Task: estimate the DFT-r2SCAN result for monoclinic Co2Ti5 in C2/c (+2% uniaxial deformation along [010]) (remark: doubtful: the average over energy may be far from the value at the Fermi level itself, and can even change the other way).
Answer: density of states within about 0.4 eV of the Fermi level 0.901 states/eV per atom

Task: estimate the WC result for cubic perovskite BaSiO3 in Pm-3m.
Answer: calculated band gap 1.56 eV

Q: What does mBEEF give for trigonal Nb3CaBa2O9 in P-3m1?
A: The calculated band gap is 0.00 eV.

Q: What does EV93 give for Co3N in P6322 (+1.6% biaxial strain in the (10-10) plane)?
A: The density of states within about 0.2 eV of the Fermi level is 1.155 states/eV per atom, the spin polarisation near the Fermi level is -56.48 % and the largest spin moment on one atom is 1.063 μB.

Task: estimate the DFT-PBEsol result for monoclinic Cr7S8 in C2/m (remark: not the ground state).
Answer: net magnetic moment 1.11 μB per atom

Task: estimate the DFT-HSE06 result for Sr3Ca3HfO8 in C2/m.
Answer: calculated band gap 5.47 eV

Task: estimate the HISS result for orthorhombic Ag2Co5Ir in Amm2 (+1% uniaxial deformation along [001]).
Answer: density of states within about 0.2 eV of the Fermi level 0.308 states/eV per atom, spin polarisation near the Fermi level -38.84 % and largest spin moment on one atom 2.100 μB

Q: What does DFT-r2SCAN give for BaZrTiO5 in C2/c?
A: The onset of strong absorption (10 per μm) is 4.619 eV, the reflectance at 589 nm is 12.47 %, the refractive index at 589 nm is 2.092, the extinction coefficient at 589 nm is 0.000, the refractive index at 193 nm is 2.387 and the extinction coefficient at 193 nm is 0.978.

Q: What does DFT-PBEsol give for orthorhombic Al2Cu2AgIr3 in Pmmm?
A: The density of states within about 0.2 eV of the Fermi level is 0.428 states/eV per atom, the shear modulus (Hill average) is 84.88 GPa, the Young's modulus (Hill average) is 225.6 GPa, the Poisson's ratio (Hill average) is 0.329, the longitudinal speed of sound in a polycrystal is 4.977 km/s and the transverse speed of sound in a polycrystal is 2.514 km/s.

Q: What does DFT-PBEsol give for tetragonal RuNiSmGe2 in I-4m2?
A: The transverse speed of sound in a polycrystal is 2.727 km/s and the elastic Debye temperature is 350.9 K.

Task: estimate the SCAN+rVV10 result for orthorhombic C2N2Se in Cmce (4 GPa).
Answer: volume 16.3 Å³ per atom
When C2N2Se (Pbca) at ambient pressure is measured, the volume is 18.94 Å³/atom (200 K, diffraction).

Q: What does DFT-r2SCAN give for orthorhombic NiHf2Si3 in Fmmm?
A: The density is 9.032 g/cm³, the mean distance to the nearest neighbour is 2.372 Å, the lattice constant a is 7.235 Å, the lattice constant b is 7.660 Å, the lattice constant c is 13.27 Å and the mean distance from the Hf site to its 12 nearest neighbours is 2.858 Å.

Q: What does MS-PBEl give for monoclinic C16H6Cl2N4 in P2_1/c?
A: The calculated smallest direct gap is 1.816 eV.

Q: What does DFT-r2SCAN give for monoclinic In2Sc2N3F3 in C2?
A: The mean distance from the N site to its 4 nearest neighbours is 2.165 Å.

Q: What does DFT-HSE06 give for tetragonal SnAgMn2Se4 in I-42m (remark: doubtful: the cells may be in different spin or electronic states, so their differences needn't come from the stated change)?
A: The largest spin moment on one atom is 4.458 μB.

Q: What does DFT (LDA) give for Sr2NiO3F in P4/nmm?
A: The density of states within about 0.4 eV of the Fermi level is 0.408 states/eV per atom, the spin polarisation near the Fermi level is 0.64 % and the largest spin moment on one atom is 0.586 μB.